DFT results

At the r²SCAN+rVV10 level, AsSeBr (P3m1) shows a V/N of 25.7 Å3/atom.

At the r²SCAN+rVV10 level, Cr₂Mn₃N₅ (Cmc2₁, No. 36) shows a V/N of 11.2 Å3/atom.

According to r2SCAN meta-GGA, K₄P₂O₇ (P-31m, No. 162) has a V/N of 15.6 Å3/atom.

At the r2SCAN meta-GGA level, RhFeV₆ (Pm-3, No. 200) shows a V/N of 13.0 Å3/atom.

According to r2SCAN meta-GGA, BaLu2ZnO5 (Pnma) has a V/N of 13.3 Å3/atom.

According to r²SCAN+rVV10, Cs₂RbAuN₆ (C2/m, No. 12) has a V/N of 22.4 Å3/atom.

According to r2SCAN meta-GGA, Nb₂SrBa₃O₉ (P321, No. 150) has a V/N of 15.6 Å3/atom. As measured, Nb2SrBa3O9 (P63/mmc) has a volume of 16.33 Å³/atom (diffraction).

According to r²SCAN+U, FeRhF6 (R-3) has a V/N of 12.1 Å3/atom.

According to r²SCAN+rVV10, Au₃CsS₂ (P-3m1, No. 164) has a V/N of 27.8 Å3/atom. As measured, Au3CsS2 (P-3m1) has a volume of 28.11 Å³/atom (diffraction).

According to DFT (PBE), Zn₄KSbP₂ (R-3m, No. 166) has a V/N of 22.7 Å3/atom.

At the r2SCAN meta-GGA level, CsRbSr2F6 (Fm-3m) shows a V/N of 21.4 Å3/atom.

At the DFT (PBE) level, ZrBr (R3m, No. 160) shows a V/N of 27.8 Å3/atom. In experiments on ZrBr (R-3m), the volume is 24.86 Å³/atom (diffraction).

At the r²SCAN+D4 level, CdSbO3 (R3) shows a V/N of 13.4 Å3/atom.

According to r2SCAN meta-GGA, CuGaO3 (R-3) has a V/N of 9.6 Å3/atom.

At the r2SCAN meta-GGA level, Ag₂Pd₁₅Ba₂ (R-3m, No. 166) shows a V/N of 17.9 Å3/atom.

According to r2SCAN meta-GGA, BeMgH₄ (I4₁/amd, No. 141) has a V/N of 8.2 Å3/atom.

At the r²SCAN+rVV10 level, AuKCs₂F₆ (P4/mmm, No. 123) shows a V/N of 20.0 Å3/atom.

According to r2SCAN meta-GGA, ReNbY₂N₆ (R3, No. 146) has a V/N of 12.4 Å3/atom.

At the r2SCAN meta-GGA level, CoGd₂Ge₂ (C2/m, No. 12) shows a V/N of 20.4 Å3/atom.

According to r²SCAN+rVV10, Al₂ZnS₄ (Fd-3m, No. 227) has a V/N of 17.8 Å3/atom. Experiment gives Al2ZnS4 (Fd-3m) a volume of 17.88 Å³/atom (diffraction).

At the r2SCAN meta-GGA level, CoNaGeO₄ (P2/m, No. 10) shows a V/N of 11.0 Å3/atom.

At the HSE06 hybrid DFT level, Co₂Mg₄GeO₈ (I4/mmm, No. 139) shows a V/N of 9.9 Å3/atom.

According to r²SCAN+rVV10, Ca₄OI₆ (P6₃mc, No. 186) has a V/N of 31.2 Å3/atom.

According to DFT (PBE), RbTl2VS4 (I-42m) has a V/N of 29.7 Å3/atom.

At the r2SCAN meta-GGA level, AcMnO₃ (Pm-3m, No. 221) shows a V/N of 12.4 Å3/atom.

According to r2SCAN meta-GGA, Na2MgCl4 (Pbam) has a V/N of 22.2 Å3/atom.

According to r2SCAN meta-GGA, NiMn₃ (Fm-3m, No. 225) has a V/N of 13.3 Å3/atom.

According to r²SCAN+U+rVV10, CrVTeBr3 (Pmc21) has a V/N of 25.8 Å3/atom.

According to r2SCAN meta-GGA, Li₄GeS₄ (I-4, No. 82) has a V/N of 20.2 Å3/atom. When Li4GeS4 (Pnma) is measured, the volume is 18.59 Å³/atom (diffraction).

At the r2SCAN meta-GGA level, InBiCs₂I₆ (C2/m, No. 12) shows a V/N of 49.4 Å3/atom.

According to r2SCAN meta-GGA, Be₁₁C₄N₂ (P6₃mc, No. 186) has a V/N of 6.8 Å3/atom.

At the r²SCAN+rVV10 level, Cs2Sn2Se5 (C2) shows a V/N of 34.5 Å3/atom.